First-principles data

trirutile Ta₂VO₆ / HSE06 (remark: not the ground state) / calculated band gap: 1.37 eV
monoclinic In₄Pb₃GeTe₄ in Pm, monoclinic / HSE06+D3(BJ) / calculated band gap: 0.00 eV
monoclinic Ca₂LaSbO₆ in P2₁/c, monoclinic, (001) face, slab thickness = 12.3 Å / PBEsol+D3 (remark: doubtful: the cells may differ in a second way, such as a distortion that only some of them made, so their differences needn't come from the stated change) / calculated band gap: 2.81 eV
trigonal SrMgZn₂Ge₂ in P-3m1, trigonal, (11-20) face, slab thickness = 10.7 Å / r2SCAN / calculated band gap: 0.00 eV
Ge2Sb2Se5 in P-3m1, sheet, 1 layer / HSE06@PBE / calculated band gap: 0.88 eV
tetragonal CaScSe₂ in P4/mmm, tetragonal, (110) face, slab thickness = 5.6 Å / PBEsol / calculated band gap: 0.00 eV
monoclinic ZrTa₂C₃ in C2/c, monoclinic, (010) face, slab thickness = 9.6 Å / PBEsol / calculated band gap: 0.00 eV
SnGe2Se2Te in Cmc21, (100) surface, 8.7 Å film / PBEsol / calculated band gap: 0.83 eV
tetragonal Mg₄Rh₃Cu in I4/mmm, tetragonal, (100) face, slab thickness = 8.7 Å / HISS / calculated band gap: 0.00 eV
RbNaCdO2, (001) film, about 7 Å thick (on the ordered crystal's own axes), with K for the outermost Rb / HSE06 / calculated band gap: 2.65 eV
monoclinic ZrTiMo₂C₄ in C2/m, monoclinic / HISS / calculated band gap: 0.00 eV
tetragonal Mo₄Cr₃ in I4/mmm, tetragonal / HSE06 / calculated band gap: 0.00 eV
rhombohedral bismuth(III) selenide (Bi₂Se₃) in R-3c, rhombohedral, (0001) face, slab thickness = 9.7 Å / HSEsol / calculated band gap: 1.31 eV [experiment: bulk Bi2Se3 (tetradymite, R-3m): band gap = 0.27 eV (298 K)]
trigonal InAl₃N₂P₂ in P3m1, trigonal, (11-20) face, slab thickness = 5.3 Å / HSE06 / calculated band gap: 1.71 eV
triclinic magnesium metatitanate (MgTiO₃) in P-1, triclinic, (100) face, slab thickness = 10.0 Å / mTASK / calculated band gap: 5.01 eV [experiment: bulk MgTiO3 (geikielite, R-3): band gap = 3.7 eV]
cubic lead hexafluorozirconate (PbZrF₆) in Fm-3m, cubic / HSE06 / calculated band gap: 6.91 eV
rhombohedral TaNbC₂ in R3m, rhombohedral, (11-20) face, slab thickness = 7.7 Å / HSE06 / calculated band gap: 0.00 eV
rhombohedral scandium(III) chloride (ScCl₃) in R-3, rhombohedral / GW (G₀W₀@PBE) / calculated band gap: 6.42 eV
trigonal Rb₂NaIrBr₆ in P-3m1, trigonal, (10-10) face, slab thickness = 19.1 Å / vdW-DF / calculated band gap: 1.85 eV
orthorhombic Sr₂FeO₃ in Immm, orthorhombic / HSE06 / calculated band gap: 1.60 eV
orthorhombic Ta₂TiCr₃P₃ in Amm2, orthorhombic / HSE06 / calculated band gap: 0.00 eV
Sr2TeBr2 in P-3m1, (11-20) surface, 4.7 Å film / HSE12 / calculated band gap: 4.12 eV
tetragonal Ti₄IrRh in P4/mmm, tetragonal, (101) face, slab thickness = 5.8 Å / HSE06 / calculated band gap: 0.00 eV
monoclinic La₂PdNiCu in P2₁/m, monoclinic, (010) face, slab thickness = 8.3 Å / HSEsol / calculated band gap: 0.00 eV
trigonal Mg₂Ir₃Sb in P-3m1, trigonal, (10-10) face, slab thickness = 15.3 Å / HSE06 / calculated band gap: 0.00 eV
Co2Pt3Cu in P4/mmm, (101) surface, 7.8 Å film / HSE06 / calculated band gap: 0.00 eV
scheelite-type calcium molybdate in I4₁/a, tetragonal / PBEsol / calculated band gap: 3.38 eV [experiment: band gap = 4.5 eV (tetragonal scheelite, single crystal, optical absorption)]
monoclinic Co₂NiPt₃Cu₈ in C2, monoclinic / PBEsol / calculated band gap: 0.00 eV
orthorhombic Ti₂NbAl₉ in Immm, orthorhombic, (001) face, slab thickness = 5.7 Å / HSE06 / calculated band gap: 0.00 eV
tetragonal Ti₂VSn in P4/mmm, tetragonal, (110) face, slab thickness = 9.3 Å / HSE06 / calculated band gap: 0.00 eV
PdGaF6 in P-1, (010) surface, 7.5 Å film / PBEsol+DMFT / calculated band gap: 2.31 eV
TiSi2-type RuAl₂, (100) face, slab thickness = 3.5 Å / HSE06 / calculated band gap: 0.00 eV [experiment: bulk RuAl2 (Fddd): band gap = 0.3 eV (polycrystal, 95% dense, Arrhenius fit of resistivity above 500 K)]